compound  symmetry  system  method  remark  result  expt.
C5H8F4N2O  C2/c  -0.75% biaxial strain in the (001) plane  r²SCAN+D3(BJ)  -  unit-cell parameter a 10.05 Å; unit-cell parameter b 10.45 Å; unit-cell parameter c 6.834 Å; ρ 1.814 g/cm³; mean nearest-neighbour (NN) spacing 1.228 Å; d_min(N–first shell) 1.410 Å  C5H8F4N2O (C2/c): a = 10.33, b = 10.607, c = 6.864 Å (93 K, on the paper's own axes)
rhombohedral SnGe11Si2  R3m, no. 160  -  r²SCAN  -  unit-cell parameter a 4.031 Å; unit-cell parameter c 69.19 Å; ρ 4.983 g/cm³; mean nearest-neighbour (NN) spacing 2.448 Å; d_min(Ge–first shell) 2.401 Å; maximum first-shell bond length around germanium 2.640 Å  -
rhombohedral SrBi2SnO6  R3, no. 146  -  HSE06  -  unit-cell parameter a 6.000 Å; unit-cell parameter c 15.24 Å; ρ 7.553 g/cm³; mean nearest-neighbour (NN) spacing 2.157 Å; d_min(Bi–first shell) 2.203 Å; maximum first-shell bond length around bismuth 2.675 Å  -
monoclinic ZrPd2NiSi4  Pm, no. 6  +1.5% biaxial strain in the (100) plane  r²SCAN  -  unit-cell parameter a 5.548 Å; unit-cell parameter b 3.762 Å; unit-cell parameter c 5.891 Å; ρ 6.558 g/cm³; mean nearest-neighbour (NN) spacing 2.410 Å; d_min(Zr–first shell) 2.681 Å  -
PtAgCuAl  Pmmm  -0.8% biaxial strain in the (001) plane  r²SCAN  -  unit-cell parameter a 3.525 Å; unit-cell parameter b 3.867 Å; unit-cell parameter c 4.195 Å; ρ 11.43 g/cm³; mean nearest-neighbour (NN) spacing 2.616 Å; d_min(Ag–first shell) 2.616 Å  -
rhombohedral Pb3Sn2SSe4  R3m, no. 160  -  r²SCAN  -  unit-cell parameter a 4.294 Å; unit-cell parameter c 52.63 Å; ρ 7.153 g/cm³; mean nearest-neighbour (NN) spacing 3.017 Å  -
IrRh2Pt12  I4/m  at 10 GPa  r²SCAN  -  unit-cell parameter a 6.136 Å; unit-cell parameter c 11.61 Å; ρ 20.81 g/cm³; mean nearest-neighbour (NN) spacing 2.729 Å; d_min(Pt–first shell) 2.727 Å; maximum first-shell bond length around platinum 2.784 Å  -
monoclinic silver disilicate  P2/c, no. 13  +1.5% uniaxial strain along [010]  r²SCAN  -  unit-cell parameter a 7.911 Å; unit-cell parameter b 5.367 Å; unit-cell parameter c 10.54 Å; ρ 6.678 g/cm³; mean nearest-neighbour (NN) spacing 1.875 Å; d_min(Ag–first shell) 2.176 Å  unstrained Ag6Si2O7 (monoclinic, P2/c): density = 6.58 g/cm³ (single crystal)
Li14Mn2O9  P-3  +3% biaxial strain in the (0001) plane  HSE06  -  unit-cell parameter a 5.972 Å; unit-cell parameter c 7.811 Å; ρ 2.416 g/cm³; mean nearest-neighbour (NN) spacing 1.914 Å; d_min(O–first shell) 1.880 Å; maximum first-shell bond length around oxygen 2.226 Å  -
orthorhombic TeSeO4  Ima2, no. 46  -1.5% biaxial strain in the (100) plane  r²SCAN  -  unit-cell parameter a 6.754 Å; unit-cell parameter b 12.36 Å; unit-cell parameter c 4.364 Å; ρ 4.933 g/cm³; mean nearest-neighbour (NN) spacing 1.776 Å; d_min(Te–first shell) 1.904 Å  unstrained TeSeO4 (Cc): density = 4.927 g/cm³ (X-ray diffraction)
hexagonal Zr3O  P6_322, no. 182  +1% biaxial strain in the (0001) plane  r²SCAN  -  unit-cell parameter a 5.708 Å; unit-cell parameter c 5.161 Å; ρ 6.606 g/cm³; mean nearest-neighbour (NN) spacing 2.282 Å; d_min(O–first shell) 2.282 Å; maximum first-shell bond length around oxygen 2.282 Å  Zr3O (P6322): a = 5.617, c = 5.185 Å (powder, doped, neutron diffraction)
scheelite-type CaMoO4  I41/a  +1% biaxial strain in the (001) plane  PBEsol  -  unit-cell parameter a 5.262 Å; unit-cell parameter c 11.22 Å; ρ 4.276 g/cm³; mean nearest-neighbour (NN) spacing 1.888 Å; d_min(O–first shell) 1.782 Å; maximum first-shell bond length around oxygen 1.782 Å  unstrained CaMoO4 (I41/a): a = 5.222, c = 11.425 Å (diffraction); unstrained CaMoO4 (tetragonal 4/m, I41/a): density = 4255 kg/m³ (single crystal)
Co2Pt3Ni2  I4mm  +1.2% uniaxial strain along [110]  r²SCAN  -  unit-cell parameter a 2.688 Å; unit-cell parameter c 24.93 Å; ρ 15.13 g/cm³; mean nearest-neighbour (NN) spacing 2.536 Å; maximum first-shell bond length around cobalt 2.688 Å  -
β-CuCNS  P6_3mc, no. 186  -  r²SCAN  -  unit-cell parameter a 3.785 Å; unit-cell parameter c 10.92 Å; ρ 2.981 g/cm³; mean nearest-neighbour (NN) spacing 1.469 Å  a = 3.85, c = 10.938 Å; CuCNS (phase not stated): density = 2.846 g/cm³
tetragonal TiNi2Al  P4/mmm, no. 123  -  r²SCAN  -  unit-cell parameter a 2.966 Å; unit-cell parameter c 5.769 Å; ρ 6.292 g/cm³; mean nearest-neighbour (NN) spacing 2.543 Å  TiNi2Al (DO3, Fm-3m): density = 6.38 g/cm³
C20H18F2N2O4  P-1  at 1 GPa  rVV10  -  unit-cell parameter a 7.369 Å; unit-cell parameter b 10.77 Å; unit-cell parameter c 10.96 Å; ρ 1.688 g/cm³; mean nearest-neighbour (NN) spacing 1.184 Å; d_min(O–first shell) 1.045 Å  -
rhombohedral Ag3Cu2NiSn2  R3m, no. 160  -  r²SCAN  -  unit-cell parameter a 4.485 Å; unit-cell parameter c 22.43 Å; ρ 9.521 g/cm³; mean nearest-neighbour (NN) spacing 2.655 Å; d_min(Cu–first shell) 2.602 Å; maximum first-shell bond length around copper 3.278 Å  -
cubic V3Ni  Pm-3n, no. 223  -  r²SCAN  -  unit-cell parameter a 4.641 Å; ρ 7.027 g/cm³; mean nearest-neighbour (NN) spacing 2.389 Å; d_min(V–first shell) 2.321 Å; maximum first-shell bond length around vanadium 2.842 Å  a = 4.701 Å (cubic)
trigonal SrCd5Bi4  P-3m1, no. 164  -1% uniaxial strain along [11-20]  r²SCAN  -  unit-cell parameter a 4.769 Å; unit-cell parameter c 15.86 Å; ρ 7.963 g/cm³; mean nearest-neighbour (NN) spacing 3.047 Å; d_min(Cd–first shell) 2.973 Å; maximum first-shell bond length around cadmium 3.328 Å  -
C7H7N5O2S  P-1  at 3 GPa  r²SCAN+D3(BJ)  -  unit-cell parameter a 6.478 Å; unit-cell parameter b 6.907 Å; unit-cell parameter c 9.670 Å; ρ 1.889 g/cm³; mean nearest-neighbour (NN) spacing 1.166 Å; d_min(H–first shell) 1.009 Å  C7H7N5O2S (P-1): a = 7.04, b = 7.171, c = 10.367 Å (single crystal, 296 K, single-crystal X-ray diffraction, on the paper's own axes)
orthorhombic CoNi3Si4  Pmc2_1, no. 26  -  r²SCAN  doubtful: two programs disagree under PBEsol  unit-cell parameter a 6.492 Å; unit-cell parameter c 5.136 Å  -
rhombohedral Sn3PtS7Te  R3m, no. 160  -  HSE06  -  unit-cell parameter a 7.568 Å; unit-cell parameter c 17.57 Å; ρ 5.161 g/cm³; mean nearest-neighbour (NN) spacing 2.489 Å; d_min(Sn–first shell) 2.560 Å; maximum first-shell bond length around tin 2.860 Å  -
monoclinic NbTi2Te6  C2/m, no. 12  -  rVV10  -  unit-cell parameter a 17.69 Å; unit-cell parameter b 3.773 Å; unit-cell parameter c 8.221 Å; ρ 6.142 g/cm³; mean nearest-neighbour (NN) spacing 2.804 Å; β (conventional cell) 109.8 deg  -
rhombohedral GaBPAs  R3m, no. 160  -  HSE06  -  unit-cell parameter a 3.610 Å; unit-cell parameter c 17.93 Å; ρ 4.589 g/cm³; mean nearest-neighbour (NN) spacing 2.094 Å; d_min(P–first shell) 1.955 Å; maximum first-shell bond length around phosphorus 1.955 Å  -
monoclinic C18H10Cl2N2  P2_1/c, no. 14  -  HSE06+D3  -  unit-cell parameter a 14.83 Å; unit-cell parameter b 5.830 Å; unit-cell parameter c 7.948 Å; ρ 1.604 g/cm³; mean nearest-neighbour (NN) spacing 1.207 Å; β (conventional cell) 101.4 deg  a = 14.73, b = 5.803, c = 7.654 Å (single crystal, 113 K, single-crystal X-ray diffraction, on the paper's own axes)
AlB2-type niobium diboride  -  -  r²SCAN  -  unit-cell parameter a 3.103 Å; unit-cell parameter c 3.319 Å; ρ 6.871 g/cm³; mean nearest-neighbour (NN) spacing 2.008 Å; d_min(B–first shell) 1.792 Å; maximum first-shell bond length around boron 1.792 Å  a = 3.089, c = 3.303 Å (ε, hexagonal), density = 6.8 g/cm³ (hexagonal, 298 K)
orthorhombic ZrRuSi  Pnma, no. 62  -  r²SCAN  -  unit-cell parameter a 6.508 Å; unit-cell parameter b 4.094 Å; unit-cell parameter c 7.260 Å; ρ 7.567 g/cm³; mean nearest-neighbour (NN) spacing 2.567 Å; d_min(Ru–first shell) 2.433 Å  -
monoclinic CoNiAuAgSn4  Cm, no. 8  -  PBEsol  -  unit-cell parameter a 12.72 Å; unit-cell parameter b 4.087 Å; unit-cell parameter c 7.087 Å; ρ 9.736 g/cm³; mean nearest-neighbour (NN) spacing 2.593 Å; β (conventional cell) 123.8 deg  -
YMn3Ga9  C2/m  -  PBEsol  -  unit-cell parameter a 5.085 Å; unit-cell parameter b 12.48 Å; unit-cell parameter c 6.621 Å; ρ 7.486 g/cm³; mean nearest-neighbour (NN) spacing 2.554 Å; β (conventional cell) 111.5 deg  -
orthorhombic Mg3MoN3  Cmcm, no. 63  -  r²SCAN  -  unit-cell parameter a 8.396 Å; unit-cell parameter b 8.685 Å; unit-cell parameter c 4.415 Å; ρ 4.351 g/cm³; mean nearest-neighbour (NN) spacing 2.026 Å  -
triclinic CH8N4O4S  P-1, no. 2  at 1 GPa  r²SCAN+D3(BJ)  -  unit-cell parameter a 5.847 Å; unit-cell parameter b 7.319 Å; unit-cell parameter c 7.507 Å; ρ 1.962 g/cm³; mean nearest-neighbour (NN) spacing 1.172 Å; d_min(H–first shell) 1.012 Å  -
monoclinic NiVO4  C2/m, no. 12  -1.5% uniaxial strain along [010]  r²SCAN  -  unit-cell parameter a 11.53 Å; unit-cell parameter b 3.616 Å; unit-cell parameter c 6.579 Å; ρ 4.396 g/cm³; mean nearest-neighbour (NN) spacing 1.752 Å; d_min(V–first shell) 1.622 Å  -